DFT results

When Sr6Se3TeS2 (C2/m, #12) is calculated with mBJ, the hole mass (harmonic mean over directions) is 0.610 m_e.

When ZnIn2Se4 (P-42m, #111) is calculated with PBEsol, the hole mass (harmonic mean over directions) is 0.255 m_e, the shear modulus (Hill average) is 20.24 GPa, the Young's modulus (Hill average) is 51.66 GPa, the elastic constant C11 is 54.60 GPa and the elastic constant C12 is 30.26 GPa.

We ran LDA on MgPb3S2Se2 (R3m) (remark: doubtful: the gap is so narrow that the bands may be inverted) and found that its hole mass (harmonic mean over directions) is 0.161 m_e.

When Mg2GaAsN4 (Pmn21) is calculated with LDA (remark: doubtful), the hole mass (harmonic mean over directions) is 1.490 m_e.

We ran r2SCAN+D3(BJ) on YSO (Cmce, #64) and found that its hole mass (harmonic mean over directions) is 0.602 m_e.

We ran LDA on ordered MgS0.25Te0.75 (Amm2, #38) and found that its hole mass (harmonic mean over directions) is 0.419 m_e, its shear modulus (Hill average) is 13.60 GPa, its Young's modulus (Hill average) is 36.85 GPa, its Poisson's ratio (Hill average) is 0.355 and its longitudinal speed of sound in a polycrystal is 4.087 km/s.

We ran optB88-vdW on Sc4S3O4 (Amm2, #38) and found that its hole mass (harmonic mean over directions) is 0.693 m_e.

When YAlN2 (C2/m) is calculated with PBEsol, the hole mass (harmonic mean over directions) is 0.956 m_e, the shear modulus (Hill average) is 59.91 GPa, the Young's modulus (Hill average) is 155.7 GPa, the Poisson's ratio (Hill average) is 0.299 and the longitudinal speed of sound in a polycrystal is 6.941 km/s.

When Mg3Cd2ZnO6 (Amm2, #38) is calculated with LDA, the hole mass (harmonic mean over directions) is 2.169 m_e.

When Bi2O2Se (Immm, #71) is calculated with r2SCAN+D4, the hole mass (harmonic mean over directions) is 0.733 m_e. When Bi2O2Se (I4/mmm) is measured, the hole mass is 0.3 m_e (single crystal, transverse, ARPES).

We ran LDA on Ca2ScAuO6 (Fm-3m) (remark: doubtful) and found that its hole mass (harmonic mean over directions) is 1.987 m_e.

When Rb2PbZnF6 (Fm-3m, #225) is calculated with r2SCAN, the hole mass (harmonic mean over directions) is 0.861 m_e.

When BiFeB2O6 (R-3) is calculated with PBEsol+SOC (remark: not the ground state), the hole mass (harmonic mean over directions) is 1.173 m_e, the largest spin moment on one atom is 4.032 μB and the largest orbital moment on one atom, in size is 0.021 μB.

We ran WC on BeHgCdSe3 (Imm2, #44) and found that its hole mass (harmonic mean over directions) is 0.117 m_e.

When In3Ga3S3Te2Se (P31m, #157) is calculated with HSE06+D3(BJ), the hole mass (harmonic mean over directions) is 0.362 m_e and the energy of mixing from InGaSSe and InGaSTe in the P3m1 structure is -0.627 meV/atom.

When Sr2ZnO3 (Imm2, #44) is calculated with HLE17 (remark: doubtful), the hole mass (harmonic mean over directions) is 4.967 m_e.

We ran GFN1-xTB (tight binding) on TiSi4C5 (I-4) (remark: doubtful) and found that its hole mass (harmonic mean over directions) is 1.908 m_e.

We ran PBEsol on NaAcPb2SeS3 (Immm, #71) and found that its hole mass (harmonic mean over directions) is 0.147 m_e, its shear modulus (Hill average) is 26.24 GPa, its Young's modulus (Hill average) is 67.42 GPa, its highest zone-centre vibration of the computed cell is 219.7 cm⁻¹, its energy of mixing from NaAcPb2S4 and NaAcPb2Se4 in the I4/mmm structure is 12.62 meV/atom and its Poisson's ratio (Hill average) is 0.285.

We ran PBEsol on Cd6Se3Te2S (P31m) and found that its hole mass (harmonic mean over directions) is 0.182 m_e, its shear modulus (Hill average) is 14.80 GPa, its Young's modulus (Hill average) is 40.34 GPa, its highest zone-centre vibration of the computed cell is 268.5 cm⁻¹, its energy of mixing from Cd2SeTe and Cd2SeS in the P3m1 structure is -4.092 meV/atom and its Poisson's ratio (Hill average) is 0.363.

We ran PBEsol on K2O (P42/mnm) (remark: doubtful) and found that its hole mass (harmonic mean over directions) is 3.786 m_e.

We ran SCAN on TiSiO4 (Pmc2_1, #26) and found that its hole mass (harmonic mean over directions) is 3.627 m_e.

We ran LDA on Li4NI (R-3m, #166) (remark: doubtful) and found that its hole mass (harmonic mean over directions) is 0.881 m_e.

We ran PBEsol on BaAgAsO4 (Cmcm) and found that its hole mass (harmonic mean over directions) is 1.578 m_e.

We ran HLE17 on InGaAl4Sb6 (P3m1, #156) and found that its hole mass (harmonic mean over directions) is 0.158 m_e.